compound; symmetry; expt.; theory; remark; magnetic moment per atom [μB/atom]
AlHf₂Si₂; P4/mbm; -; r²SCAN; -; 0.00
Li₅Mn₂Ni₃O₁₀; P-1; -; r²SCAN+U; -; 0.00
InLaRh; P-62m; -; GGA-PBEsol; -; 0.00
VCr2C2; Cmc21; -; r²SCAN; -; 0.00
Ca₂Ga₃Zn; Cm; -; r²SCAN; -; 0.00
LaCu3Fe4O12; Im-3; -; r²SCAN+U; -; 0.00
ZrIrZn; Cmcm; -; r²SCAN; -; 0.00
pyrochlore scandium pyrosilicate; -; -; HSE06; -; 0.00
pyrochlore Lu₂Mn₂O₇; -; saturation moment per atom = 0.4727 μB (powder, 5 K, magnetization versus field); HSE06; -; 0.55
FeCo3; P-6m2; -; revTPSS; -; 1.82
InRh₇; Fm-3m; -; r²SCAN; -; 0.00
Y3Pd4As4; Immm; -; r²SCAN; -; 0.00
CuGaSTe; Cc; -; HSE06; -; 0.00
AsCaNaO₄; Pnma; -; r²SCAN; -; 0.00
Dy₃Ge₃Ni₂; Cmcm; -; r²SCAN; 4f moments left out; 0.00
Ba₄GaO₈Sb; Cmmm; -; r²SCAN; -; 0.00